DFT results

At the DFT (r2SCAN) level, the (110) surface plane of bronze-phase TiO2 (10.6 Å thick) shows an EA of 4.4 eV. In experiments on TiO2 (phase not stated), the electron affinity is 4.8 eV (single crystal, (110) face, derived from measured work function minus bulk Fermi level depth, UPS and conductivity).
At the LAK level, Ti4Nb3Al9 (space group P4/mmm) shows a DOS within ~0.4 eV of E_F of 0.551 states/eV per atom.
At the MACE-MPA-0 (machine-learned potential) level, In2AlN3 (space group Cmc2_1) shows a θ_D from elastic constants of 454.5 K.
At the DFT (r2SCAN) level, the (10-10) surface plane of CsCaBr3 (space group P6_3/mmc) (6.7 Å thick) shows an average nearest-neighbor distance ⟨d_NN⟩ of 3.034 Å, a slab thickness between the outermost nuclei of 4.513 Å and a min. internuclear distance of 2.874 Å.
According to DFT (PBE), MgAg (space group P4/mmm) (+1.5% biaxial strain in the (001) plane) has a DOS within ~0.4 eV of E_F of 0.320 states/eV per atom.
At the DFT (PBEsol) level, a sheet of MoO2 shows a length of lattice vector a of 2.798 Å, an average nearest-neighbor distance ⟨d_NN⟩ of 2.024 Å, a geometric thickness (center to center of the outermost atoms) of 2.438 Å and a mean nearest-neighbour (NN) distance of molybdenum for a coordination number of 6 of 2.024 Å.
According to WC, LuScSbBi (space group R3m) has a V/N of 27 A^3/atom.
At the DFT (LDA) level, SnGeSi2O8 (space group C2) shows an E_form of -2.4 eV/atom.
At the DFT (PBEsol) level, yttrium replacing gadolinium (Y_Gd) in GdB3O6 (space group C2/c) (1 of 4 replaced) shows a total spin moment per cell of 21 μB and a maximum atom-resolved spin moment of 6.796 μB.
According to DFT (PBE), Bi substituting for Pt in a sheet of PtSe2 (8.33% Bi) has a geometric thickness (center to center of the outermost atoms) of 2.910 Å, an average distance from the dopant site to its 6 nearest neighbors of 2.844 Å and a change in the in-plane area per atom of 0.954 %.
According to DFT (PBEsol), SiO2 (space group P2_1) (remark: doubtful: it relaxed to a cell whose proportions differ from the given one's by over 8%) has a V/N of 15 A^3/atom. Experimentally, SiO2 (P3121) has a volume of 12.58 Å³/atom (diffraction).
At the DFT (r2SCAN) level, the (111) surface plane of antifluorite Na2Te (4.1 Å thick) shows an EA of 1.4 eV.